Simulation summary

* B19 TiPt, +3% strain applied along the [001] axis: HSE cell volume per atom 15.5 Å³ per atom; vs measured: unstrained TiPt (Pm-3m): volume 16.26 Å³/atom (diffraction)
* Mg3ZnSeTe3 (Cm), +0.75% biaxial strain in the (100) plane: HSE a 14.62 Å, b lattice parameter 4.455 Å, lattice parameter c 7.722 Å, crystal density 4.022 g cm⁻³, mean nearest-neighbor separation 2.652 Å, shortest bond length from Se to its first coordination sphere 2.535 Å